At the LDA level, trigonal Cs2RbSn3I9 (P-3m1) shows a formation energy from the elements of -1.22 eV atom⁻¹.

According to MACE-MPA-0 (machine-learned potential), L10 NiFe (P4/mmm) (remark: without LO-TO splitting) has a highest phonon wavenumber at q = 0 (without LO–TO splitting) of 251 cm⁻¹.

At the PBEsol level, K2BaMgP2O8 (P-3m1) (-1% biaxial strain in the (0001) plane) shows a mean atomic volume of 12.9 Å3/atom.

According to PBE+U, cubic HgCo3Mn4O12 (Im-3) has a lattice constant a of 7.441 Å.

At the PBEsol level, tetragonal Pb2HfNbO6 (P4/mmm) shows a density of states within about 0.2 eV of the Fermi energy of 0.369 states/eV per atom.

At the PBEsol level, tetragonal ordered In0.5Sc0.5N (P-4m2) shows a bulk modulus B_0 of 141 GPa.

At the BLYP level, akimotoite (magnesium metasilicate) (R-3) shows a mean atomic volume of 9.2 Å3/atom. As measured, MgSiO3 (R-3) has a volume of 8.75 Å³/atom (diffraction).

According to PBE, rhombohedral ordered Ta0.5Nb1.5CN (R-3m) (biaxial ε_∥ = -1.6%, (0001) plane) has a mean atomic volume of 10.8 Å3/atom.

At the GW (G0W0 from PBE) level, orthorhombic ordered Sn0.5Ge0.5Se (Pmn2_1) (biaxial ε_∥ = +1.6%, (010) plane) shows a calculated band gap of 0.89 eV.

According to PBEsol, rhombohedral ordered In0.5Ga1.5O3 (R32) has a formation energy from the elements of -1.86 eV atom⁻¹.

At the LDA level, rhombohedral CoZnO3 (R-3) shows a largest local spin magnetic moment μ_spin of 0.696 μ_B.

According to LDA, monoclinic ordered Si2.5Ge0.5N4 (Cc) (biaxial ε_∥ = +2%, (001) plane) has an electron effective mass m* of 0.55 m_0.